Computed values

We ran r2SCAN on CrCoAl5 (P4/mmm) and found that its lattice parameter a is 4.044 angstrom and its lattice parameter c is 6.321 angstrom. We ran r2SCAN on Fr6Ga8Sn (Cm) (close pair) and found that its lattice parameter a is 9.205 angstrom, its lattice parameter b is 16.83 angstrom, its lattice parameter c is 14.41 angstrom and its minimum Sn–Sn separation is 2.889 angstrom. We ran HSE06+D3 on In$_2$TeSe (#8) and found that its lattice parameter a is 11.64 angstrom, its lattice parameter b is 4.220 angstrom, its lattice parameter c is 5.386 angstrom, its density ρ is 5.771 g/cm^3, its mean nearest-neighbor separation is 2.724 angstrom and its conventional unit-cell parameter β is 108.5 deg. When Pt2Si3 (P63/mmc) is measured, a = 3.841, c = 11.924 Å (film, X-ray diffraction). When Pt$_2$Si$_3$ (#194) is calculated with r2SCAN, the lattice parameter a is 3.909 angstrom and the lattice parameter c is 12.02 angstrom. When SrAg$_5$In (#119) is calculated with r2SCAN, the lattice parameter a is 7.270 angstrom, the lattice parameter c is 5.558 angstrom, the density ρ is 8.386 g/cm^3, the mean nearest-neighbor separation is 2.840 angstrom and the smallest interatomic separation is 2.779 angstrom. When a Cl atom occupying a S lattice site (site 2 of 4) in a sheet of Hf$_4$ZrS$_8$Te$_2$ (1 in 24) is calculated with r2SCAN, the lattice parameter a is 3.723 angstrom, the lattice parameter b is 32.06 angstrom, the z$_{max}$ − z$_{min}$ of the atomic positions is 4.119 angstrom, the ⟨d$_{NN}$⟩ (dopant site, 3-fold coordination) is 2.727 angstrom and the per-atom area change ΔA/A$_0$ is -0.333 %. We ran r2SCAN on La$_2$AgCu$_4$Ge$_3$ (#115) and found that its lattice parameter a is 4.297 angstrom and its lattice parameter c is 9.964 angstrom. We ran r2SCAN on a Zn atom occupying a Li lattice site in Li$_3$LaNb$_4$O$_{12}$ (#204) (1 in 6) and found that its lattice parameter a is 7.684 angstrom, its ⟨d$_{NN}$⟩ (dopant site, 4-fold coordination) is 2.051 angstrom and its ΔV/V (per-atom volumes) is 0.259 %. When a Ge atom occupying an Al lattice site (site 4 of 6) in RhCo$_2$Ni$_3$Al$_6$ (#99) (1 in 24) is calculated with PBEsol, the lattice parameter a is 2.862 angstrom, the lattice parameter c is 17.35 angstrom, the ⟨d$_{NN}$⟩ (dopant site, 8-fold coordination) is 2.465 angstrom and the ΔV/V (per-atom volumes) is 0.083 %. We ran r2SCAN on an Au atom occupying a Pt lattice site in Ca$_3$Pt$_2$Ga$_4$ (#12) (1 in 6) and found that its lattice parameter a is 10.84 angstrom, its lattice parameter b is 4.275 angstrom, its lattice parameter c is 8.861 angstrom, its ⟨d$_{NN}$⟩ (dopant site, 4-fold coordination) is 2.646 angstrom and its ΔV/V (per-atom volumes) is 0.506 %. When Ge substituting for P in Ag3PO4 (P-1) (1 in 4) is calculated with r2SCAN, the lattice parameter a is 4.969 angstrom, the lattice parameter b is 5.538 angstrom, the lattice parameter c is 9.365 angstrom, the ⟨d$_{NN}$⟩ (dopant site, 4-fold coordination) is 1.764 angstrom and the ΔV/V (per-atom volumes) is 0.306 %. When a Rh atom occupying a Cd lattice site in orthorhombic Cd$_2$SnO$_4$ (1 in 8) is calculated with r2SCAN, the lattice parameter a is 5.581 angstrom, the lattice parameter b is 9.901 angstrom, the lattice parameter c is 3.199 angstrom, the ⟨d$_{NN}$⟩ (dopant site, 6-fold coordination) is 2.319 angstrom and the ΔV/V (per-atom volumes) is -0.456 %.